{"formula": "MgAlSe2I", "sg": "P2/m", "xc": "PBEsol", "bulk modulus K [GPa]": 34}
{"formula": "IrCo3GeSi3", "sg": "R3", "xc": "PBEsol", "bulk modulus K [GPa]": 235}
{"formula": "Cs3Rb2Br2I3", "sg": "I4/mmm", "xc": "PBE", "bulk modulus K [GPa]": 15}
{"formula": "Co3Fe", "sg": "Pm-3m", "xc": "EAM (force field)", "bulk modulus K [GPa]": 161}
{"formula": "SiGe", "sg": "P63mc", "case": "on the lattice of SiSn", "xc": "LDA", "bulk modulus K [GPa]": 23}
{"formula": "PtPdSn8", "sg": "C222", "xc": "PET-OMat-S (machine-learned potential)", "bulk modulus K [GPa]": 50}
{"formula": "CdSc2Si2O8", "sg": "P-3c1", "xc": "MACE-MPA-0 (machine-learned potential)", "bulk modulus K [GPa]": 84}
{"formula": "MgGeN2 (magnesium germanium nitride)", "sg": "R-3m", "case": "constrained to the MgSnN2 lattice", "xc": "PBEsol", "bulk modulus K [GPa]": 83}
{"formula": "AgCu3O2", "sg": "R-3m", "xc": "PBEsol", "bulk modulus K [GPa]": 89}
{"formula": "rhombohedral antimony(III) selenide", "xc": "LDA", "bulk modulus K [GPa]": 56, "observed": "Sb2Se3 (Pnma): bulk modulus = 30 GPa (powder, pressure-volume equation of state)"}
{"formula": "HfPtSi", "sg": "F-43m", "xc": "PBEsol", "bulk modulus K [GPa]": 176}
{"formula": "InGaAsSb", "sg": "Pmm2", "xc": "LDA", "bulk modulus K [GPa]": 57}